{"compound": "Au", "space_group": "Im-3m", "method": "r²SCAN", "⟨vF⟩ [10⁵ m/s]": 14.59}
{"compound": "trigonal AuAg2In intermetallic", "space_group": "P3m1", "system": "+2.4% biaxial strain in the (11-20) plane", "method": "r2SCAN+D3(BJ)", "remark": "doubtful", "⟨vF⟩ [10⁵ m/s]": 10.37}
{"compound": "L11 NiCu", "space_group": "R-3m", "method": "PBEsol", "⟨vF⟩ [10⁵ m/s]": 3.334}
{"compound": "tetragonal Ti2PtAu intermetallic", "space_group": "P4/mmm", "method": "PBEsol", "remark": "doubtful", "⟨vF⟩ [10⁵ m/s]": 3.234}
{"compound": "hcp Sn", "method": "BLYP", "remark": "doubtful", "⟨vF⟩ [10⁵ m/s]": 9.837}
{"compound": "PtTe2", "space_group": "P-3m1", "system": "at 4.5 GPa", "method": "PBE+D3(BJ)", "remark": "doubtful", "⟨vF⟩ [10⁵ m/s]": 6.177}
{"compound": "GaAlNAs", "space_group": "P3m1", "system": "-1.6% biaxial strain in the (0001) plane", "method": "PBEsol", "remark": "doubtful", "⟨vF⟩ [10⁵ m/s]": 4.425}
{"compound": "tetragonal palladium indium silicide PdInSi", "space_group": "I4mm", "method": "PW91", "remark": "doubtful", "⟨vF⟩ [10⁵ m/s]": 9.096}
{"compound": "EuSnNSb", "space_group": "P3m1", "method": "PW91", "⟨vF⟩ [10⁵ m/s]": 4.212, "largest local magnetic moment (spin contribution) [Bohr magnetons]": 7.248}
{"compound": "tetragonal TlGaBi2 intermetallic", "space_group": "P4/mmm", "method": "PBE", "remark": "doubtful", "⟨vF⟩ [10⁵ m/s]": 6.068}
{"compound": "AuGaTe2", "space_group": "P3m1", "system": "+2% biaxial strain in the (0001) plane", "method": "LDA", "remark": "doubtful", "⟨vF⟩ [10⁵ m/s]": 3.674}
{"compound": "CsCl-type AuMg", "method": "PBEsol", "remark": "doubtful", "⟨vF⟩ [10⁵ m/s]": 13.05}
{"compound": "orthorhombic mercury antimonide Hg3Sb", "space_group": "Pmm2", "system": "on the lattice of Ag3Sb", "method": "PBEsol", "remark": "doubtful", "⟨vF⟩ [10⁵ m/s]": 9.933}
{"compound": "orthorhombic ordered In0.75Ga0.25", "space_group": "Cmmm", "system": "at 3 GPa", "method": "LDA", "remark": "doubtful", "⟨vF⟩ [10⁵ m/s]": 11.35}
{"compound": "cubic TiCo2Be intermetallic", "space_group": "Fm-3m", "method": "PBEsol", "⟨vF⟩ [10⁵ m/s]": 3.373}
{"compound": "rock-salt NbN", "method": "PBEsol", "remark": "doubtful", "⟨vF⟩ [10⁵ m/s]": 8.211}
{"compound": "hexagonal Fe2AsBr", "space_group": "P-6m2", "system": "at 10 GPa", "method": "PBEsol", "⟨vF⟩ [10⁵ m/s]": 2.267, "largest local magnetic moment (spin contribution) [Bohr magnetons]": 1.819}
{"compound": "rhombohedral HfZrCSe", "space_group": "R3m", "method": "WC", "remark": "doubtful", "⟨vF⟩ [10⁵ m/s]": 5.439}
{"compound": "WMoN2", "space_group": "Pmm2", "method": "PBEsol", "⟨vF⟩ [10⁵ m/s]": 5.453}
{"compound": "rhombohedral cadmium manganese oxide CdMnO2", "space_group": "R-3m", "system": "-1.2% biaxial strain in the (0001) plane", "method": "PBE", "⟨vF⟩ [10⁵ m/s]": 2.350, "largest local magnetic moment (spin contribution) [Bohr magnetons]": 4.293, "E_strained − E_unstrained [meV per atom]": 2.486, "average of the two in-plane principal stresses (tension taken as positive) [GPa]": -2.538}
{"compound": "hcp Zn", "space_group": "P63/mmc", "system": "+2% uniaxial strain along [0001]", "method": "PBE", "remark": "doubtful", "⟨vF⟩ [10⁵ m/s]": 14.51}
{"compound": "cubic BaK3 intermetallic", "space_group": "Fm-3m", "method": "r²SCAN", "remark": "doubtful", "⟨vF⟩ [10⁵ m/s]": 5.093}
{"compound": "rock-salt NbC", "space_group": "Fm-3m", "method": "LDA", "remark": "doubtful", "⟨vF⟩ [10⁵ m/s]": 8.156}
{"compound": "La3Zn", "space_group": "Pm-3m", "method": "optB88-vdW", "remark": "doubtful", "⟨vF⟩ [10⁵ m/s]": 3.313}
{"compound": "hexagonal zirconium nitride ZrN", "space_group": "P6_3/mmc", "method": "WC", "remark": "doubtful", "⟨vF⟩ [10⁵ m/s]": 5.847}
{"compound": "tetragonal AgCuAl2 intermetallic", "space_group": "P4mm", "system": "on the lattice of AgCuIn2", "method": "LDA", "remark": "doubtful", "⟨vF⟩ [10⁵ m/s]": 9.164}
{"compound": "hexagonal ordered Ta0.5Nb0.5P", "space_group": "P-6m2", "method": "RPBE", "remark": "doubtful", "⟨vF⟩ [10⁵ m/s]": 3.171}
{"compound": "hexagonal Ag2Hg intermetallic", "space_group": "P6/mmm", "system": "on the lattice of Ag2Bi", "method": "PBE", "remark": "doubtful", "⟨vF⟩ [10⁵ m/s]": 10.26}
{"compound": "PdPt3", "space_group": "Pm-3m", "method": "WC", "remark": "doubtful", "⟨vF⟩ [10⁵ m/s]": 2.877}
{"compound": "MnTe", "space_group": "P63/mmc", "experimental value": "ordered moment 4.62 μB (for Mn, at 2 K, by neutron diffraction, on a single crystal)", "method": "LDA", "⟨vF⟩ [10⁵ m/s]": 3.327, "largest local magnetic moment (spin contribution) [Bohr magnetons]": 4.186}
{"compound": "tetragonal Mg2PdZn intermetallic", "space_group": "P4/mmm", "system": "+1% uniaxial strain along [001], other dimensions held", "method": "revTPSS", "remark": "doubtful", "⟨vF⟩ [10⁵ m/s]": 9.437}
{"compound": "AuCu3-type YSn3", "space_group": "Pm-3m", "method": "r²SCAN", "⟨vF⟩ [10⁵ m/s]": 7.611}